Computed values

Q: What does revPBE give for the lithium manganese chloride Li2MnCl4 (space group Fmmm, #69)?
A: The max. atomic spin moment m_s is 4.558 μ_B.

Task: estimate the DFT-PBE result for Ta substituting for Hf in monoclinic HfO2 (space group P21/c) (12.5% Ta) (remark: doubtful).
Answer: max. atomic spin moment m_s 0.559 μ_B

Task: estimate the DFT-PBE result for InSi26C27 (space group F-43m, #216) (remark: doubtful: the moment doesn't fit the electron count, so bands are partly filled on this k-mesh).
Answer: max. atomic spin moment m_s 0.114 μ_B

Q: What does DFT-PBE give for a freestanding sheet of nickel gallium sulfide?
A: The max. atomic spin moment m_s is 1.293 μ_B.

Task: estimate the DFT (LDA) result for the strontium indium lead arsenide Sr6In12PbAs11 (space group P31m, #157) (remark: doubtful).
Answer: max. atomic spin moment m_s 0.016 μ_B

Q: What does DFT-PBEsol give for the (010) surface of CsCrCl3 (space group C2/m) (10.7 Å film) (remark: not the ground state)?
A: The max. atomic spin moment m_s is 3.400 μ_B.

Task: estimate the DFT-PBEsol result for cubic strontium nickel tungstate.
Answer: max. atomic spin moment m_s 1.573 μ_B
Experimentally, Sr2NiWO6 (tetragonal B-site ordered double perovskite, I4/m) has an ordered moment of 1.9 μB (for Ni, 1.5 K, neutron powder diffraction).

Q: What does PBE0 give for a tin substitutional on antimony (SnSb) in In3As2Sb (space group I-4m2, #119) (1 out of 5)?
A: The max. atomic spin moment m_s is 0.125 μ_B.

Q: What does DFT (LDA) give for Ti3VO8 (space group Cm)?
A: The max. atomic spin moment m_s is 0.620 μ_B.

Task: estimate the HSE03 result for the hafnium zirconium chromium nitride HfZrCrN3 (space group P3m1, #156).
Answer: max. atomic spin moment m_s 2.233 μ_B

Task: estimate the DFT-r2SCAN result for a tantalum substitutional on niobium (Ta_Nb) in VNbAs2Cl2 (space group P2/m, #10) (1 out of 4) (remark: doubtful: the cell may not be fully relaxed).
Answer: max. atomic spin moment m_s 1.878 μ_B

Q: What does TPSS give for the neutral aluminum vacancy (VAl) (next to 4 As) in Al4PAs2Sb (space group P3m1, #156) (32-atom host supercell)?
A: The max. atomic spin moment m_s is 0.232 μ_B.

Task: estimate the DFT-PBE result for an indium substitutional on zinc (InZn) in zinc sulfide (space group P3m1, #156) (1 out of 18).
Answer: max. atomic spin moment m_s 0.240 μ_B

Task: estimate the DFT-PBE result for a neutral F vacancy (1-fold site) in CsTlSnF6 (space group P3m1) (27-atom cell) (remark: doubtful).
Answer: max. atomic spin moment m_s 0.105 μ_B

Task: estimate the DFT (LDA) result for a freestanding sheet of NiClI (space group R3m, #160) (number of layers: 1).
Answer: max. atomic spin moment m_s 1.189 μ_B

Task: estimate the DFT (LDA) result for a freestanding sheet of manganese(III) chloride (space group P3212, #153) (number of layers: 1) (remark: not the ground state).
Answer: max. atomic spin moment m_s 3.938 μ_B